Simulation summary

GAM predicts that NaMgAt3 (P63/mmc) (at 3 GPa) (remark: without LO-TO splitting) has a highest Γ-point phonon frequency of 257 1/cm.
PET-OMAD-S (machine-learned potential) predicts that trigonal Al2GaPSb2 (P3m1) (remark: without LO-TO splitting) has a highest Γ-point phonon frequency of 410 1/cm.
PBEsol predicts that trigonal ZnCaLiF6 (P312) (with the lattice vectors of LiSrZnF6) (remark: without LO-TO splitting) has a highest Γ-point phonon frequency of 409 1/cm.
MACE-MPA-0 (machine-learned potential) gives RbHI2 (I4/mcm) (on the lattice of CsHI2) (remark: without LO-TO splitting) a highest Γ-point phonon frequency of 824 1/cm.
AM05 predicts that Mg2SiGeBi4 (I-4) (remark: without LO-TO splitting) has a highest Γ-point phonon frequency of 294 1/cm.
PBEsol predicts that LaNiAl (P4/nmm) (remark: without LO-TO splitting) has a highest Γ-point phonon frequency of 314 1/cm.
PBEsol predicts that tetragonal EuSb2O4I (P4/mmm) (remark: without LO-TO splitting) has a highest Γ-point phonon frequency of 454 1/cm.
rigid-ion Morse (force field) gives monoclinic AlScO3 (P21/m) (remark: without LO-TO splitting) a highest Γ-point phonon frequency of 858 1/cm.
PET-OMAD-S (machine-learned potential) predicts that monoclinic Sr2Ca2Mg2P2BiSb (Cm) (remark: without LO-TO splitting) has a highest Γ-point phonon frequency of 310 1/cm.
HSE06 predicts that zircon-type HfSiO4 (+1.5% strain along the [001] axis, no transverse cell relaxation) (remark: without LO-TO splitting) has a highest Γ-point phonon frequency of 1005 1/cm. Measurements on unstrained HfSiO4 (I41/amd) find a highest zone-centre phonon of 1018 cm⁻¹ (Raman spectroscopy).
vdW-DF-C09 gives RuO4 (I-42m) (at 1.5 GPa) (remark: without LO-TO splitting) a highest Γ-point phonon frequency of 957 1/cm.
optB88-vdW gives rock-salt InSe (biaxial ε∥ = +2.25%, (001) plane) (remark: doubtful: the k-mesh, or the interpolation on it, may be too coarse; without LO-TO splitting) a highest Γ-point phonon frequency of 122 1/cm. In the lab, unstrained InSe (γ (3R), R3m) shows a highest zone-centre phonon of 225 cm⁻¹ (single crystal, A1 nonpolar mode, Raman scattering).
PET-OMat-S (machine-learned potential) gives tetragonal NiPdIn2 (P4/mmm) (remark: without LO-TO splitting) a highest Γ-point phonon frequency of 179 1/cm.
PBEsol gives trigonal Al8La3Ca (P3m1) (remark: without LO-TO splitting) a highest Γ-point phonon frequency of 318 1/cm.
HSE06+D3(BJ) gives tetragonal Nb3TaSe2 (P4mm) (remark: without LO-TO splitting) a highest Γ-point phonon frequency of 276 1/cm.
r2SCAN predicts that hexagonal KAs4O6Br (P6/mmm) (remark: without LO-TO splitting) has a highest Γ-point phonon frequency of 813 1/cm.
r²SCAN+D3(BJ) gives monoclinic InBiSb2Te6 (Cm) (remark: without LO-TO splitting) a highest Γ-point phonon frequency of 168 1/cm.
MACE-MPA-0 (machine-learned potential) predicts that hexagonal NiTaAs (P-62m) (remark: without LO-TO splitting) has a highest Γ-point phonon frequency of 246 1/cm.
PBEsol gives 4H-Cu (P63/mmc) (remark: without LO-TO splitting) a highest Γ-point phonon frequency of 258 1/cm.
PET-OMAD-S (machine-learned potential) gives cubic Ga3InAu4Hf4 (P-43m) (remark: without LO-TO splitting) a highest Γ-point phonon frequency of 195 1/cm.
rVV10 predicts that hexagonal AcNaSbH (P-6m2) (+2% strain along the [0001] axis, no transverse cell relaxation) (remark: without LO-TO splitting) has a highest Γ-point phonon frequency of 761 1/cm.
PET-OMat-S (machine-learned potential) predicts that SnPSe (Immm) (remark: without LO-TO splitting) has a highest Γ-point phonon frequency of 698 1/cm.
PBEsol predicts that rhombohedral ZnHgMg2Te4 (R3m) (remark: without LO-TO splitting) has a highest Γ-point phonon frequency of 275 1/cm.
HSE06 gives triclinic ZnCdSi2SbP3 (P1) (at 2 GPa) (remark: without LO-TO splitting) a highest Γ-point phonon frequency of 497 1/cm.